Computed values

With r²SCAN, we obtain for the (11-20) face of AgGaTe2 in R3m (d_slab = 6.7 Å) a VBM depth below vacuum of 5.24 eV.

With vdW-DF3-opt2, we obtain for TaW3N4 in P-6m2 (remark: doubtful: it includes the strain energy of another functional's geometry) a ΔHf of -0.56 eV per atom.

With HSE, we obtain for the (100) surface of Ca2Sc2Sb2P in I4/mmm (12.1 Å film) a calculated band-gap energy of 0.00 eV.

Calculations on a Pb dopant on a Si site (Pb_Si) in Mn5Si3-type Zr5Si3 (5.56% Pb doping) with LDA yield an electronic DOS in a window of about ±0.4 eV centered on the Fermi energy of 0.546 states/eV per atom.

With r²SCAN, we obtain for Sc8Se3S3 in C2/m a V/N of 20.7 Å³ per atom.

With r²SCAN, we obtain for wurtzite GaN in P63mc an a-axis lattice constant of 3.183 Å and a c-axis length of 5.184 Å. Experimentally, it has a = 3.189, c = 5.186 Å (wurtzite, 298 K).

Calculations on the (1 1 0) face of Cd2OTe in I-42d (d_slab = 6.1 Å) with N12-SX (remark: doubtful: this k-mesh is coarse for a metal) yield a VBM depth below vacuum of 5.54 eV.

Calculations on a Hf dopant on a Zr site (Hf_Zr) in ZrNiGa in P-62m (substitution level 1/9) with PET-OMat-S (machine-learned potential) yield a substitution energy of 0.05 eV.

With GGA-PBEsol, we obtain for Tl3SbAs2Te6 in C2/m (remark: doubtful: it relaxed to a cell whose proportions differ from the given one's by over 8%) an isotropic aggregate VS of 1.739 km/s and a θD^el of 184.3 K.

Calculations on a 2D slab of Te2SeO7 in Pmn21 (2L) with r²SCAN yield an electron affinity (EA) of 4.85 eV.

With SOGGA, we obtain for a Sc dopant on a Ba site (Sc_Ba) in Ruddlesden-Popper Ba2ZrO4 in I4/mmm (substitution level 1/10) (remark: doubtful: it includes the strain energy of another functional's geometry) a substitution energy of 1.41 eV.

With GGA-PBEsol, we obtain for Ti3CuZn2 in P4/mmm a min. optical phonon freq. at Γ (imag. as negative) of 106.4 cm-1.

Calculations on a neutral Sc vacancy in CeScSb in I4/mmm (30-atom cell) with GGA-PBEsol yield an average displacement of first-nearest-neighbor atoms away from the defect site of -0.168 Å and a max. displacement of host atoms of 0.508 Å.

Calculations on a neutral Te-on-Be antisite (Te_Be) in Mg2BeCd3Te6 in P3m1 (48-atom host supercell, chemical potentials taken from the elemental phases) with SCAN (remark: doubtful: it includes the strain energy of another functional's geometry) yield a defect formation energy of 1.34 eV.

Calculations on ZrTi4Co in P4/mmm with MACE-MPA-0 (machine-learned potential) (remark: without LO-TO splitting) yield a highest phonon wavenumber at q = 0 (without LO–TO splitting) of 275 cm-1.

Calculations on the (1 0 0) face of HfCuGe2 in P4/nmm (d_slab = 5.6 Å) with vdW-DF-cx yield a calculated band-gap energy of 0.00 eV. Experimentally, bulk HfCuGe2 (P4/nmm) has a band gap of 0 eV (a metal, no gap).